Calculated properties

[PBE+D3] InGa2P2As, (100) film, about 8 Å thick (on the ordered crystal's own axes), with N for the outermost As: ionization energy = 5.19 eV
[PBE] zinc-blende indium phosphide (F-43m), (110) slab, 12.5 Å film: ionization energy = 5.20 eV [lab value: ionisation energy = 5.85 eV ((110) face, photoemission)]
[HSE06@PBE] 2H-gallium arsenide, (10-10) slab, 6.9 Å film: ionization energy = 5.31 eV [lab value: GaAs (phase not stated): ionisation energy = 5.47 eV (photothreshold)]
[PBEsol] GeSiO4 (P21/c), (001) slab, 4.7 Å film: ionization energy = 8.25 eV